{"formula": "Sr2HfSbO6", "sg": "P2_1/c", "xc": "SCAN", "density of states N(E) averaged over approximately EF ± 0.4 eV [states/eV per atom]": 0.194}
{"formula": "Zr6GeSb2", "sg": "P-62m", "case": "P-62m-type order, 50% pairs of dissimilar atoms", "xc": "DFT-PBEsol", "density of states N(E) averaged over approximately EF ± 0.4 eV [states/eV per atom]": 0.614}
{"formula": "NaAlSe2", "sg": "I-42d", "case": "fixed AgAlSe2 cell", "xc": "DFT-PBEsol", "me* [m0]": 0.23}
{"formula": "La2Rh3Zn", "sg": "R-3m", "xc": "PET-MAD-S 1.6 (machine-learned potential)", "volume [Å³/atom]": 18.9}
{"formula": "Ta4Te7S", "sg": "Pm", "xc": "TASK", "theoretical energy band gap [eV]": 0.00}
{"formula": "SnGeSc4Se8", "sg": "R3m", "xc": "mBJ", "me* [m0]": 1.08}
{"formula": "Al", "xc": "DFT-PBEsol", "stiffness matrix element C44 [GPa]": 38.53, "νH": 0.318, "vL (polycrystal) [km/s]": 6.832, "transverse sound velocity vt of the polycrystalline aggregate [km/s]": 3.528, "Debye temperature (elastic) [K]": 464.4, "experimental value": "C44 = 28 GPa (fcc, single crystal, 300 K, literature measurements), Poisson's ratio = 0.33 (fcc), longitudinal speed of sound = 6400 m/s (298 K), transverse speed of sound = 3.04 km/s (298 K), Debye temperature = 428 K (compiled low-temperature limit)"}
{"formula": "YVOSe2", "sg": "C2/m", "case": "magnetic moments reversed on every other (001) plane", "xc": "BEEF-vdW", "magnetization M [μB/atom]": 0.01}